hybrid DFT (HSE06) predicts that InGa4AlNSb5 [Cm] has a calculated energy band gap of 0.0 eV.
optB88-vdW predicts that Ta2Se [P4/nmm] (+2.4% uniaxial strain along [100], other dimensions held) has a calculated energy band gap of 0.0 eV. In the lab, unstrained Ta2Se (P4/nmm) shows a band gap of 0 eV (a metal, no gap).
optPBE-vdW predicts that CaPb2SnTe4 [P2/m] (+2.4% uniaxial deformation along [001], cell otherwise fixed) has a calculated energy band gap of 0.7 eV.
TPSSh predicts that ordered Sc0.4Al0.6N [Imm2] has a calculated energy band gap of 3.4 eV.
DFT (PBEsol) gives Nb2Si [I4/mcm] (using the Zr2Si cell parameters) a calculated energy band gap of 0.0 eV.
hybrid DFT (HSE06) gives AlBP2 [P3m1] (under uniaxial strain of +1% in the [1-100] direction) a calculated energy band gap of 1.2 eV.
HISS predicts that YRuCu [Imma] has a calculated energy band gap of 0.0 eV.
HSEsol gives Sc5C3N [P63mc] (+4.5% shear strain between [0001] and [1-100]) a calculated energy band gap of 0.6 eV.
hybrid DFT (HSE06) gives Zr2SiGeTeSe [Pmm2] a calculated energy band gap of 0.0 eV.
CAM-B3LYP predicts that BaTa2As2O11 [R-3m] (under biaxial strain of -2.4% in the (11-20) plane) has a calculated energy band gap of 7.6 eV.
PBE0 predicts that AgCuIn2Te4 [I-4] has a calculated energy band gap of 1.6 eV.
r²SCAN+SOC gives HfTaW2C4 [Cmmm] a calculated energy band gap of 0.0 eV.
DFT (PBEsol) predicts that Fe2Co3Pd [P4mm] (using the Fe2Co3Ni cell parameters) has a calculated energy band gap of 0.0 eV.
DD-RSH-CAM gives MgPb3Se3Te [R3m] (using the CdPb3Se3Te cell parameters) a calculated energy band gap of 1.8 eV.
TM predicts that ordered In0.75Ga0.25 [Pm-3m] has a calculated energy band gap of 0.0 eV.
hybrid DFT (HSE06) predicts that BaAgBiSe3 [P21/m] has a calculated energy band gap of 1.5 eV.